At the r2SCAN meta-GGA level, SrSc2TiS6 in Cmcm shows an average volume per atom of 24.2 Å3/atom.
According to r2SCAN meta-GGA, RuCu3Si3 in P-1 has an average volume per atom of 12.8 Å3/atom.
According to r2SCAN meta-GGA, LiZr<sub>2</sub>S<sub>3</sub> in P321, no. 150 has an average volume per atom of 17.5 Å3/atom.
According to HSE06 hybrid DFT, GaMoO<sub>3</sub> in R-3, no. 148 has an average volume per atom of 10.5 Å3/atom.
According to r2SCAN meta-GGA, CaMgMo<sub>2</sub>N<sub>4</sub> in P6<sub>3</sub>/mmc, no. 194 has an average volume per atom of 10.4 Å3/atom.
According to r2SCAN+rVV10, Ba2Ta4Se3S5 in Pmc21 has an average volume per atom of 22.7 Å3/atom.
According to r2SCAN meta-GGA, Bi<sub>2</sub>O<sub>3</sub> in R-3c, no. 167 has an average volume per atom of 16.2 Å3/atom. In the lab, Bi2O3 (P-421c) shows a volume of 16.88 Å³/atom (diffraction).
According to r2SCAN meta-GGA, DyYbHf in P312, no. 149 has an average volume per atom of 29.9 Å3/atom.
According to r2SCAN meta-GGA, La<sub>2</sub>CoSn<sub>4</sub> in Amm2, no. 38 has an average volume per atom of 26.6 Å3/atom.
According to r2SCAN+rVV10, Ag<sub>2</sub>HfSiO<sub>5</sub> in Pna2<sub>1</sub>, no. 33 has an average volume per atom of 13.1 Å3/atom.
At the r2SCAN+rVV10 level, BiMoO<sub>4</sub> in P-1, no. 2 shows an average volume per atom of 13.8 Å3/atom.
At the r2SCAN meta-GGA level, YBeO<sub>2</sub>F in Pnma, no. 62 shows an average volume per atom of 12.0 Å3/atom.